Simulation summary

Formula, Symmetry, Method, V/N [Å^3/atom], measured
cubic Al₄CuNi₃, "Im-3m, No. 229", DFT-PBE, 12.4, -
orthorhombic I₂MoP₂W, "Pmc2₁, No. 26", rev-vdW-DF2, 22.2, -
In2Ga2SbP3, Cmm2, DFT (r2SCAN), 25.0, -
cubic KNaTe, "F-43m, No. 216", DFT (LDA), 36.0, KNaTe (Pnma): volume 33.78 Å³/atom (diffraction)
tetragonal Ag₃Ta, "I4/mmm, No. 139", DFT (LDA), 16.1, -
trigonal beryllium chloride, "P-3m1, No. 164", PET-OMat-S+D3(BJ) (machine-learned potential), 17.3, BeCl2 (Ibam): volume 22.58 Å³/atom (diffraction)
orthorhombic S₃SeW₂, "Pmn2₁, No. 31", PBE+D3(BJ), 18.0, -
trigonal BInP₂, "P3m1, No. 156", DFT-PBE, 18.7, -
tetragonal Al₂PSb, "P-4m2, No. 115", DFT-PBE, 25.3, -
monoclinic InN₇Sc₅Y, "Cm, No. 8", DFT-PBE, 12.3, -
monoclinic SeTe₅, "P2, No. 3", PBE+D3, 32.0, -
rhombohedral CsO₄Rb₇, "R3m, No. 160", DFT-PBEsol, 30.6, -